Calculated properties

Within HSEsol, ordered Sn0.75Ge0.25Se (space group #26) is found to have an enthalpy of formation of -0.4 eV/atom. RhCu3La4O12 (space group #14) was studied in r2SCAN meta-GGA, where its atomic volume equals 12 A^3/atom. Within r2SCAN+rVV10, Y2CTe (space group #166) is found to have a ρ_calc of 5.93 g/cm^3, a decomposition energy (negative if stable) of 6 meV per atom, a cohesion energy of 5.83 eV/atom and an electronic density of states at the Fermi level N(EF) of 0.08 per eV per atom. Bi4CuNiMg2Sm2(01-18) surface (space group #160) was studied in r2SCAN meta-GGA (remark: on the second side of (01−18), with the saddle 0.56 eV below the gas), where its r2SCAN E_act for surface dissociation of H2 (gas-phase initial state) equals 0 eV. Within r2SCAN+U, CrTiTaO6 (space group P42nm) is found to have a magnetic moment of 0.0 μB per atom. Co7CrAs24 (space group #148) was studied in r2SCAN meta-GGA, where its bulk elastic modulus equals 118 GPa. Within r2SCAN meta-GGA, Pt21Ni3Tm8 (space group #225) is found to have an enthalpy of formation of -1.1 eV/atom. Within r2SCAN meta-GGA, ordered In1.5Al0.5O3(01-12) surface (space group #146) is found to have a surface energy σ of 1.4 J/m2. Within r2SCAN meta-GGA, BeCo2FeSi2 (space group #65) is found to have a ρ_calc of 6.78 g/cm^3, a decomposition energy (negative if stable) of 67 meV per atom, a cohesion energy of 4.90 eV/atom and an electronic density of states at the Fermi level N(EF) of 0.21 per eV per atom. Within PBEsol's harmonic phonons, Rh2ScYTe2 (space group #122) is found to have a ΔEg(ZPR) at fixed lattice constants of -18 meV and an electron–phonon renormalisation of the band gap at 300 K without thermal expansion of -35 meV. Mo2WC3 (space group #194) was studied in r2SCAN meta-GGA, where its ρ_calc equals 10.79 g/cm^3, its decomposition energy (negative if stable) equals 188 meV per atom, its cohesion energy equals 6.99 eV/atom and its electronic density of states at the Fermi level N(EF) equals 0.30 per eV per atom. BeAl15Hf7O40As (space group #1) was studied in r2SCAN0, where its theoretical band gap equals 6.5 eV. Ni9Te8 (space group #187) was studied in r2SCAN meta-GGA, where its atomic volume equals 18 A^3/atom. hafnia (space group #60) was studied in HSE06 hybrid DFT, where its magnetic moment equals 0.0 μB per atom. Th2Ge2AsTe (space group P4/nmm) was studied in r2SCAN meta-GGA, where its shear modulus of elasticity equals 42 GPa and its Young's modulus of elasticity equals 109 GPa. V8Ni11O32 (space group #2) was studied in r2SCAN+U, where its shear modulus of elasticity equals 61 GPa and its Young's modulus of elasticity equals 157 GPa. Within DFT (PBEsol), BaGe2 (space group Pnma) is found to have an atomic volume of 29 A^3/atom. Measurements on BaGe2 (I41/amd) find a volume of 27.93 Å³/atom (diffraction). Within r2SCAN meta-GGA, AlFeCa2O6 (space group #14) is found to have an enthalpy of formation of -2.6 eV/atom. Within r2SCANh, PtZn26O27 (space group #139) is found to have a theoretical band gap of 1.4 eV. Within r2SCAN+rVV10, CaCs7Te5F23 (space group #2) is found to have an atomic volume of 23 A^3/atom. Within r2SCAN+U, LiMg4AlV4O10 (space group P-1) is found to have a largest site-resolved magnetic moment of 2.17 Bohr magnetons, a saturation magnetisation μ_0M_s of 0.00 T and an energy of the lowest non-ferromagnetic order relative to the ferromagnetic state of -213 meV per magnetic atom. GdBiO3 (space group R-3) was studied in r2SCAN meta-GGA, where its enthalpy of formation equals -2.5 eV/atom. Within r2SCAN+U ΔSCF, scaled to measurement, lanthanum beryllate (space group #15) is found to have an estimated position of the lowest-energy 4f–5d absorption of trivalent cerium of 3.58 eV. InAu2Ge3As (space group #51) was studied in r2SCAN meta-GGA, where its magnetic moment equals 0.0 μB per atom.